Calculated properties

| Crystal | Symmetry | Case | experiment | Method | Remark | Mean atomic volume [Å³/atom] |
|---|---|---|---|---|---|---|
| tetragonal SiGe | #119 | - | - | GFN1-xTB (tight binding) | doubtful: it relaxed to a cell whose proportions differ from the given one's by over 8% | 17.9 |
| InAlAsN | Pmm2 | - | - | PET-MAD-S 1.6 (machine-learned potential) | doubtful: it relaxed to a cell whose proportions differ from the given one's by over 8% | 18.3 |
| 2H-NbSe2 | #194 | +1% equibiaxial strain in (0001) | unstrained NbSe2 (P63/mmc): volume 21.44 Å³/atom (diffraction) | PBE+D3(BJ) | - | 20.9 |
| rhombohedral Na2AlBZrO6 | #160 | - | - | MACE-MPA-0 (machine-learned potential) | - | 13.0 |
| 9R Li | R-3m | +2% uniaxial strain along [0001] | unstrained Li (R-3m): volume 21.06 Å³/atom (20 K, diffraction) | BLYP | - | 19.8 |
| orthorhombic MgCdGa2Al2O8 | #44 | uniaxially strained by -2% along [100] | - | CHGNet 0.3.0 (machine-learned potential) | - | 10.8 |
| trigonal GaB5N3As3 | #156 | at p = 4.5 GPa | - | GFN1-xTB (tight binding) | - | 10.5 |
| hexagonal Zn2Al2O5 | #194 | - | - | GGA-PBEsol | - | 10.2 |
| wurtzite GaP | #186 | - | GaP (F-43m): volume 20.24 Å³/atom (diffraction) | PET-OMat-S (machine-learned potential) | - | 20.9 |
| trigonal MoSTe | #164 | +1.6% equibiaxial strain in (0001) | - | SevenNet-l3i5+D3(BJ) (machine-learned potential) | - | 21.2 |
| orthorhombic Ga4P3As | #38 | - | - | AM05 | - | 21.2 |
| monoclinic AlInGa4As6 | #8 | - | - | GGA-PBE | - | 25.1 |